Computed values

1. zircon-type ScPO4 (I41/amd), +0.75% uniaxial strain along [110]: PET-OMat-S (machine-learned potential) atomic volume 11 Å³/atom; vs lab value: unstrained ScPO4 (I41/amd): volume = 10.43 Å³/atom (diffraction)
2. Nb4CN3 (Pmm2), 9 GPa: PBE longest center-to-vertex distance in the Nb coordination polyhedron 2.240 Å, ΔV/V0 -2.789 %